Computed values

WC run on Nb5Ag3 (C2/m) finished: density of states within about 0.2 eV of the Fermi level = 0.864 states/eV per atom
r2SCAN-L run on Ba2MnMoO6 (Fm-3m), at 10 GPa finished: density of states within about 0.2 eV of the Fermi level = 0.316 states/eV per atom, spin polarisation near the Fermi level = 14.81 %, largest spin moment on one atom = 4.045 μB; vs expt.: Ba2MnMoO6 (cubic rock-salt-ordered double perovskite, Fm-3m) at ambient pressure: ordered moment 4.04 μB (powder, for Mn, neutron diffraction)
GGA-PBEsol run on Ca2NbO4 (I4/mmm) finished: density of states within about 0.2 eV of the Fermi level = 0.376 states/eV per atom
HSE run on ScMn2In4 (I4/mmm) finished: density of states within about 0.2 eV of the Fermi level = 0.441 states/eV per atom, spin polarisation near the Fermi level = -4.43 %, largest spin moment on one atom = 4.348 μB
HSE run on Ta4IrZn3 (Pmmm) finished: density of states within about 0.2 eV of the Fermi level = 0.345 states/eV per atom
r2SCAN-L run on W4Ir2PtAg (Pmm2), +1% biaxial (001) strain at constant perpendicular cell length finished: density of states within about 0.2 eV of the Fermi level = 0.534 states/eV per atom
r2SCAN+D3(BJ)-ATM run on Pd5Ag (C2/m), (001) plane strained biaxially by +1% finished: density of states within about 0.2 eV of the Fermi level = 1.611 states/eV per atom, energy relative to the unstrained cell = 2.630 meV/atom, mean in-plane stress, positive in tension = 2.659 GPa
GGA-PBEsol run on MgTiPt6 (P4/mmm) finished: density of states within about 0.2 eV of the Fermi level = 0.636 states/eV per atom
SCAN run on BaRh2O6 (P-31m) (remark: doubtful: the average over energy may be far from the value at the Fermi level itself, and can even change the other way) finished: density of states within about 0.2 eV of the Fermi level = 0.514 states/eV per atom
HSEsol run on In2CaGe (Fm-3m) finished: density of states within about 0.2 eV of the Fermi level = 0.288 states/eV per atom, mean Fermi velocity = 11.06 10⁵ m/s
LDA run on TiAg (Pm-3m) finished: density of states within about 0.2 eV of the Fermi level = 1.339 states/eV per atom, mean Fermi velocity = 2.452 10⁵ m/s, spin polarisation near the Fermi level = 6.05 %, largest spin moment on one atom = 0.595 μB
GGA-PBEsol run on Y2ZnSi (P4/mmm), at the lattice parameters of La2ZnSi (remark: doubtful) finished: density of states within about 0.2 eV of the Fermi level = 0.571 states/eV per atom
GGA-PBEsol run on La2Ni2SnSiAs2 (P4mm) finished: density of states within about 0.2 eV of the Fermi level = 0.615 states/eV per atom, shear modulus (Hill average) = 29.22 GPa, Young's modulus (Hill average) = 78.08 GPa, elastic constant C11 = 131.6 GPa, elastic constant C12 = 62.70 GPa, elastic constant C13 = 51.15 GPa
AM05 run on Cr3Si (Pm-3n), +1% biaxial strain in the (001) plane finished: density of states within about 0.2 eV of the Fermi level = 0.693 states/eV per atom, energy relative to the unstrained cell = 3.715 meV/atom, mean in-plane stress, positive in tension = 5.536 GPa
GGA-PBEsol run on B2 LuZn, -2.4% biaxial (001) strain at constant perpendicular cell length finished: density of states within about 0.2 eV of the Fermi level = 0.883 states/eV per atom, mean Fermi velocity = 3.698 10⁵ m/s, energy relative to the unstrained cell = 12.92 meV/atom, mean in-plane stress, positive in tension = -4.419 GPa
GGA-PBEsol run on TaCoNi2 (P4/mmm) finished: density of states within about 0.2 eV of the Fermi level = 0.218 states/eV per atom, mean Fermi velocity = 3.148 10⁵ m/s, shear modulus (Hill average) = 127.8 GPa, Young's modulus (Hill average) = 328.5 GPa, elastic constant C11 = 378.1 GPa, elastic constant C12 = 207.1 GPa